Calculated properties

According to r2SCAN, orthorhombic GaAl₂P₃ (space group Imm2) (at 2 GPa) has a volume of 20.0 Å³ per atom.
At the r2SCAN level, orthorhombic NbH (space group Cccm) shows a volume of 10.4 Å³ per atom.
According to PBEsol, monoclinic ordered Sn₀.₁Si₀.₃Ge₀.₆ (space group Cm) has a volume of 22.9 Å³ per atom.
According to r2SCAN+D3(BJ)-ATM, orthorhombic Sc₂AgCu (space group Cmcm) has a volume of 18.2 Å³ per atom.
According to PBEsol, Pt3Co (space group Pm-3m) has a volume of 14.1 Å³ per atom. Experiment gives it a volume of 14.06 Å³/atom (diffraction).
At the HSE06 level, tetragonal ZrMoZn₆ (space group P4/mmm) shows a volume of 15.8 Å³ per atom.
According to r2SCAN, orthorhombic Mg₂ZnO₃ (space group Immm) (+1.6% uniaxial strain along [001]) has a volume of 9.5 Å³ per atom.
According to r2SCAN, orthorhombic YAg (space group Cmcm) has a volume of 24.6 Å³ per atom. In experiments on YAg (Pm-3m), the volume is 23.52 Å³/atom (diffraction).
According to r2SCAN, trigonal RbLiSnCl₆ (space group P312) has a volume of 30.1 Å³ per atom.
At the HSE06 level, Mn3PdPt2Ni6 (space group C2/m) (remark: doubtful: the cell isn't fully relaxed) shows a volume of 13.5 Å³ per atom.
According to PBEsol, monoclinic Mg₃Te₂S (space group Cc) (at 0.5 GPa) has a volume of 28.9 Å³ per atom.
According to PBEsol, AlSb (-1% uniaxial strain along [111]) has a volume of 29.2 Å³ per atom. Experiment gives unstrained AlSb (F-43m) a volume of 28.86 Å³/atom (diffraction).